DFT results

Task: estimate the HSE06 result for CeFeGe3 (space group I4mm) (-1% uniaxial strain along [001]).
Answer: volume 17.4 Å³/atom

Q: What does LC-ωPBE+SOC give for K3Au3P2 (space group R-3m, No. 166)?
A: The theoretical smallest direct gap is 5.329 eV.

Q: What does r2SCAN give for FeNi2MgN (space group P4/mmm, No. 123)?
A: The density of states within about 0.4 eV of the Fermi level is 0.505 states/eV per atom, the spin polarisation near the Fermi level is -29.91 %, the highest zone-centre vibration of the computed cell is 730.6 cm⁻¹ and the largest spin moment on one atom is 2.468 μB.

When PbO2 (P42/mnm) is measured, the volume is 13.88 Å³/atom (diffraction).
Task: estimate the r2SCAN result for PbO2 (space group C2/m, No. 12).
Answer: volume 14.7 Å³/atom

As measured, CoGe2 (phase not stated) has a band gap of 0 eV (metallic, no gap).
Q: What does LDA give for CoGe2 (space group Pnnm, No. 58)?
A: The theoretical band gap is 0.00 eV.

Task: estimate the PET-OMat-S (machine-learned potential) result for LaMgPtGe2 (space group I-4m2, No. 119).
Answer: elastic constant C44 53.93 GPa, Poisson's ratio (Hill average) 0.272, longitudinal speed of sound in a polycrystal 4.337 km/s, transverse speed of sound in a polycrystal 2.428 km/s and elastic Debye temperature 294.5 K

Task: estimate the r2SCAN result for Hf3ZrO8 (space group P2/m) (remark: without LO-TO splitting).
Answer: highest zone-center phonon 796 cm-1

Task: estimate the r2SCAN+SOC result for ordered SnSe0.5Te0.5 (space group Pmmn, No. 59).
Answer: volume 29.7 Å³/atom

Task: estimate the HSE06 result for In2Al2N3Sb (space group Pm, No. 6) ((100) plane strained biaxially by +1.5%).
Answer: volume 16.9 Å³/atom

Task: estimate the PBEsol result for Na2LiFe3O6 (space group C2/m, No. 12).
Answer: density of states within about 0.4 eV of the Fermi level 0.602 states/eV per atom, spin polarisation near the Fermi level -79.26 % and largest spin moment on one atom 2.614 μB

Q: What does HISS give for TaSi (space group I4_1md, No. 109) (remark: without LO-TO splitting)?
A: The highest zone-center phonon is 399 cm-1.

When HfIr3 (Pm-3m) at ambient pressure is measured, the volume is 15.13 Å³/atom (diffraction).
Task: estimate the r2SCAN result for L12 HfIr3 (at a pressure of 2 GPa).
Answer: volume 15.2 Å³/atom

Task: estimate the LDA result for Ba3RaPd2O6 (space group C2, No. 5) (remark: doubtful: it includes the strain energy of another functional's geometry).
Answer: formation energy -2.29 eV/atom

Task: estimate the PBEsol+DMFT result for ilmenite NaNbO3.
Answer: largest lasting moment of a d shell in the paramagnet 0.013 μB and largest instantaneous moment of a d shell 1.362 μB

Q: What does WC give for ScPtCd (space group I4mm) (on the lattice of ScPtAu)?
A: The density of states within about 0.2 eV of the Fermi level is 0.329 states/eV per atom and the mean Fermi velocity is 5.296 10⁵ m/s.

Task: estimate the HSE06 result for RbAgSe (space group P4/nmm, No. 129).
Answer: theoretical smallest direct gap 1.414 eV

Task: estimate the r2SCAN+rVV10 result for Y2InS (space group R-3m, No. 166) (fixed Sc2InS cell) (remark: doubtful).
Answer: mean Fermi velocity 4.877 10⁵ m/s

Task: estimate the HSE06 result for CdHgZn6S8 (space group P3m1, No. 156).
Answer: theoretical smallest direct gap 1.874 eV

Q: What does PBEsol give for Hf2Al (space group I4/mmm)?
A: The resistivity times mean free path, ρλ (in the basal plane) is 12.51 10⁻¹⁶ Ω m² and the resistivity times mean free path, ρλ (along c) is 36.05 10⁻¹⁶ Ω m².

Task: estimate the AM05 result for LaCu2Ga (space group R-3m, No. 166).
Answer: formation energy -0.32 eV/atom

Task: estimate the TM result for SrMg2Ag3 (space group P6/mmm, No. 191).
Answer: density of states within about 0.2 eV of the Fermi level 0.405 states/eV per atom

Q: What does PBEsol give for RbNaO (space group F-43m, No. 216) (remark: doubtful: the cell is unstable against strain in DFT)?
A: The elastic constant C11 is 70.10 GPa, the elastic constant C12 is 14.87 GPa and the elastic constant C44 is -16.89 GPa.

Q: What does PBEsol give for SrLuSb (space group I4/mmm, No. 139)?
A: The bulk modulus is 45 GPa.

Task: estimate the SevenNet-0 (machine-learned potential) result for Ti2CoPb (space group F-43m).
Answer: lowest optical phonon at the zone centre (negative if imaginary) 77.78 cm⁻¹